Q: What does r²SCAN give for Co$_{3}$Ni$_{2}$ (R-3m)?
A: The volume is 11 Å³/atom.

Task: estimate the GGA-PBEsol result for Ir4NiCu5 (P3m1).
Answer: volume 13 Å³/atom

Task: estimate the GFN1-xTB (tight binding) result for Ga$_{5}$InN$_{6}$ (Pmm2).
Answer: volume 14 Å³/atom

Task: estimate the SevenNet-l3i5 (machine-learned potential) result for Sr3ZrFe2O9 (P4/mmm).
Answer: volume 13 Å³/atom

Q: What does r²SCAN give for Sr$_{2}$LaTaO$_{6}$ (C2/m) (-3% biaxial strain in the (001) plane)?
A: The volume is 15 Å³/atom.

Q: What does PET-MAD-S 1.6 (machine-learned potential) give for ordered Ga$_{0.5}$Al$_{1.5}$NAs (Cm) (-1% biaxial strain in the (010) plane)?
A: The volume is 16 Å³/atom.

In the lab, CaCrF6 (R-3) shows a volume of 14.54 Å³/atom (diffraction).
Q: What does r²SCAN+rVV10 give for CaCrF$_{6}$ (R-3)?
A: The volume is 13 Å³/atom.

Q: What does GGA-PBEsol give for Ba$_{2}$IrO$_{4}$ (I4/mmm)?
A: The volume is 15 Å³/atom.

Q: What does r²SCAN give for RbZnAuTe$_{2}$ (Cmme) (+1.2% biaxial strain in the (010) plane)?
A: The volume is 34 Å³/atom.

In the lab, C (Fd-3m) shows a volume of 5.67 Å³/atom (313 K, diffraction).
Q: What does PET-MAD-S 1.6 (machine-learned potential) give for C (carbon) (Cmcm)?
A: The volume is 6 Å³/atom.

Task: estimate the vdW-DF2 result for CdI2-type hafnium diselenide (-1.5% uniaxial strain along [0001]).
Answer: volume 28 Å³/atom

Experimentally, In (I4/mmm) has a volume of 25.49 Å³/atom (diffraction).
Q: What does optB88-vdW give for In (I4/mmm)?
A: The volume is 28 Å³/atom.